DFT results

| formula | space group | system | functional | remark | result | measured |
|---|---|---|---|---|---|---|
| Ba4SbBiO | I4mm | Te substituting for Sb, 1 in 5 | B1WC | doubtful: the cells may be in different spin or electronic states, so their differences needn't come from the stated change | calculated widest band gap in the vicinity of the Fermi level 0.818 eV; total magnetic moment per cell 1 μB | - |
| Y6ScGaN8 | R-3m, #166 | - | LDA | - | calculated widest band gap in the vicinity of the Fermi level 0.235 eV; calculated electronic gap between occupied and empty levels 0.235 eV | - |
| orthorhombic silicon disulfide | - | silicon-site rhodium, 25% Rh | rVV10 | - | calculated widest band gap in the vicinity of the Fermi level 0.821 eV; calculated electronic gap between occupied and empty levels 0.244 eV | - |
| YSc2In3N6 | P4mm, #99 | neutral scandium on the indium site (site 1 of 3), 48-atom cell | PBEsol | - | calculated widest band gap in the vicinity of the Fermi level 0.328 eV; calculated electronic gap between occupied and empty levels 0.328 eV | - |
| PbMn2I6 | C2/m, #12 | neutral lead on the iodine site (next to 1 Mn and 2 Pb), 36-atom cell | HSE06+D3(BJ) | - | calculated widest band gap in the vicinity of the Fermi level 1.110 eV; calculated electronic gap between occupied and empty levels 1.110 eV; total magnetic moment per cell 39 μB; highest spin magnetic moment among all atomic sites 4.551 μB | - |
| tin niobate | C2/c, #15 | niobium-site vanadium, 1 in 8 | DSH | - | calculated widest band gap in the vicinity of the Fermi level 2.525 eV; calculated electronic gap between occupied and empty levels 2.525 eV | undoped SnNb2O6 (C2/c): optical gap = 2.33 eV (roughly, with about 2.45 eV in most powders from a flux, at an unstated temperature, by diffuse reflectance) |
| Na2ZnGeO4 | Pc, #7 | - | HSE06 | - | calculated widest band gap in the vicinity of the Fermi level 4.557 eV; calculated electronic gap between occupied and empty levels 4.557 eV | - |
| Cu2ZnSiS4 | Pc | Ag substituting for Cu (site 2 of 2), 1 in 8 | DSH | - | calculated widest band gap in the vicinity of the Fermi level 3.588 eV; calculated electronic gap between occupied and empty levels 3.588 eV | undoped Cu2ZnSiS4 (orthorhombic, wurtzite-derived, Pmn21): band gap = 2.94 eV |
| wolframite-type magnesium molybdate | - | magnesium-site gallium, 1 in 4 | N12-SX | - | calculated widest band gap in the vicinity of the Fermi level 2.935 eV; calculated electronic gap between occupied and empty levels 0.708 eV; total magnetic moment per cell 0.996 μB; highest spin magnetic moment among all atomic sites 0.692 μB | MgMoO4 (C2/m): optical gap = 4.97 eV (the energy at which the edge's Urbach tails converge, from 100 to 500 K, by optical absorption, on a single crystal) |
| Ca2PtO4 | Pbam, #55 | - | LDA | - | calculated widest band gap in the vicinity of the Fermi level 0.946 eV; calculated electronic gap between occupied and empty levels 0.946 eV | - |
| K2NiF4-type C2S | - | - | r2SCAN0 | - | calculated widest band gap in the vicinity of the Fermi level 7.261 eV; calculated electronic gap between occupied and empty levels 7.261 eV | - |
| Rb2PdO2 | Cmc2_1, #36 | rubidium-site cesium (4-fold site), 1 in 12 | MGGAC | - | calculated widest band gap in the vicinity of the Fermi level 1.894 eV; calculated electronic gap between occupied and empty levels 1.894 eV | - |
| ordered Hg0.25Zn0.75Se | Cm, #8 | mercury-site aluminum (site 2 of 2), 25% Al | PBEsol | - | calculated widest band gap in the vicinity of the Fermi level 0.636 eV; calculated electronic gap between occupied and empty levels 0.000 eV | - |
| yttrium orthoaluminate | R-3c, #167 | neutral aluminum vacancy, 40-atom cell | HSE06 | - | calculated widest band gap in the vicinity of the Fermi level 5.316 eV; calculated electronic gap between occupied and empty levels 0.738 eV; total magnetic moment per cell 3 μB; highest spin magnetic moment among all atomic sites 0.372 μB | - |
| MoBiF6 | R-3, #148 | bismuth-site antimony, 1 in 4 | HSE06 | doubtful: it relaxed to a cell whose proportions differ from the given one's by over 8% | calculated widest band gap in the vicinity of the Fermi level 3.587 eV; calculated electronic gap between occupied and empty levels 3.587 eV; total magnetic moment per cell 12 μB; highest spin magnetic moment among all atomic sites 2.017 μB | - |
| InGaAlN3 | P6_3mc, #186 | neutral nitrogen vacancy (next to 1 Ga and 3 In), 48-atom cell | HSE12 | - | calculated widest band gap in the vicinity of the Fermi level 2.019 eV; calculated electronic gap between occupied and empty levels 0.000 eV; total magnetic moment per cell 1 μB; highest spin magnetic moment among all atomic sites 0.044 μB | - |